DFT results

formula & space group & case & measured & theory & calculated VBM–CBM gap [eV] \\
\hline
CaCd2P2 & P-3m1 & - & band gap = 1.58 eV (powder, photoluminescence) & DFT-HSE06 & 1.60 \\
Li2BaSiTe4 & I-42m & - & - & DFT-HSE06 & 1.36 \\
cesium calcium iodide Cs2Ca3I8 & C2/m & - & - & GW (G₀W₀@r2SCAN) & 6.60 \\
platinum selenide Pt2Se3 & R-3m & - & - & DFT-HSE06 & 0.00 \\
nickel indium antimonide Ni4InSb12 & Im-3 & - & - & DFT-r2SCAN & 0.00 \\
paraelectric SbSI & Pnma & - & band gap = 1.9 eV (powder, room-temperature diffuse reflectance) & DFT-HSE06 & 2.27 \\
BaNi2(AsO4)2 & R-3 & - & - & r2SCAN+U & 3.78 \\
PCl2F & Pnma & - & - & DFT-HSE06 & 5.31 \\
CaLa2CoO6 & R-3 & - & - & r2SCAN+rVV10 & 0.72 \\
Ba3Mn2O8 & R-3m & - & - & DFT-HSE06 & 3.64 \\
ZnAl2Se2S2 & C2 & - & - & r2SCAN+rVV10 & 3.00 \\
Mg3ZnTe4 & P-43m & - & - & DFT-HSE06 & 2.82 \\
Ga2Al4O9 & C2/m & - & - & DFT-HSE06 & 5.53 \\
elpasolite Cs2LiYBr6 & - & - & band gap = 5.7 eV & DFT-HSE06 & 5.28 \\
MgHgSe2 & I-42d & - & - & GW (G₀W₀@HSE06) & 2.22 \\
Li2CN2 & I4/mmm & start: r²SCAN & - & GW (G₀W₀@r2SCAN) & 6.38 \\